{"formula": "Ta2Nb3C5", "sg": "P-6m2", "xc": "PET-MAD-S 1.6 (machine-learned potential)", "formation energy [eV/atom]": -0.3}
{"formula": "In3GaN4", "sg": "P3m1", "case": "+1.5% biaxial strain in the (0001) plane", "xc": "r²SCAN", "volume [Å³/atom]": 15}
{"formula": "trigonal SiGe", "sg": "P3m1, No. 156", "case": "at 1 gigapascals", "xc": "GGA-PBEsol", "remark": "without LO-TO splitting", "highest zone-center phonon frequency [cm-1]": 485, "experimental value": "Si0.5Ge0.5 (diamond-type random alloy, Fd-3m): highest zone-centre phonon = 490 cm⁻¹ (film, 300 K, Raman scattering)"}
{"formula": "trigonal GeGaSb3Te7", "sg": "P3m1, No. 156", "xc": "rev-vdW-DF2", "density [g/cm³]": 6.375, "mean distance to the nearest neighbour [Å]": 2.974, "lattice constant a [Å]": 4.245, "lattice constant c [Å]": 23.38, "mean distance from the Ga site to its 6 nearest neighbours [Å]": 2.933}
{"formula": "hexagonal boron nitride (BN)", "sg": "P-6m2, No. 187", "xc": "HSE06@PBE", "computed band gap [eV]": 5.6, "experimental value": "optical gap = 6.04 eV (deep-UV cryogenic micro-photoluminescence of the exciton)"}
{"formula": "SnSi5Ge6", "sg": "Cm", "xc": "GGA-PBEsol", "volume [Å³/atom]": 22}
{"formula": "V2TaTiC4", "sg": "P2/c", "xc": "PET-OMAD-S (machine-learned potential)", "volume [Å³/atom]": 10}
{"formula": "monoclinic W4S5Te3", "sg": "Pm, No. 6", "xc": "PBE+D3(BJ)", "density [g/cm³]": 8.859, "mean distance to the nearest neighbour [Å]": 2.490, "lattice constant a [Å]": 5.664, "lattice constant b [Å]": 3.279, "lattice constant c [Å]": 12.90, "β of the conventional cell [°]": 90.08}
{"formula": "hexagonal K3Bi", "sg": "P63/mmc", "xc": "PET-OMAD-S (machine-learned potential)", "formation energy [eV/atom]": -0.4, "experimental value": "formation enthalpy = -54.1 kcal/mol (Na3Bi type, 298 K)"}
{"formula": "CoFeO4", "case": "2D form, +1% equibiaxial in-plane strain", "xc": "DFT-LDA", "largest spin moment on one atom [μB]": 1.702, "mean in-plane stress, positive in tension [N/m]": 1.008}
{"formula": "Ti4Mo2CN", "sg": "P-3m1", "case": "at 2 GPa", "xc": "GGA-PBE", "volume [Å³/atom]": 13}
{"formula": "Ti4C3N", "sg": "Pm-3m", "xc": "PW91", "Poisson's ratio (Hill average)": 0.200, "longitudinal speed of sound in a polycrystal [km/s]": 10.20, "transverse speed of sound in a polycrystal [km/s]": 6.242, "elastic Debye temperature [K]": 952.4}
{"formula": "trigonal Ga3NPAs", "sg": "P3m1, No. 156", "xc": "GGA-PBE", "volume [Å³/atom]": 19}
{"formula": "cubic TaBe2", "sg": "Fd-3m, No. 227", "case": "at 12 gigapascals", "xc": "PET-OMAD-S (machine-learned potential)", "remark": "without LO-TO splitting", "highest zone-center phonon frequency [cm-1]": 672}
{"formula": "trigonal ZrTiS4", "sg": "P3m1, No. 156", "case": "uniaxial [11-20] strain of +1.5%", "xc": "PET-MAD-S 1.6+D3(BJ) (machine-learned potential)", "volume [Å³/atom]": 21}
{"formula": "SnGe7", "sg": "Cm", "case": "at 2 GPa", "xc": "GGA-PBE", "density of states within about 0.2 eV of the Fermi level [states/eV per atom]": 0.031}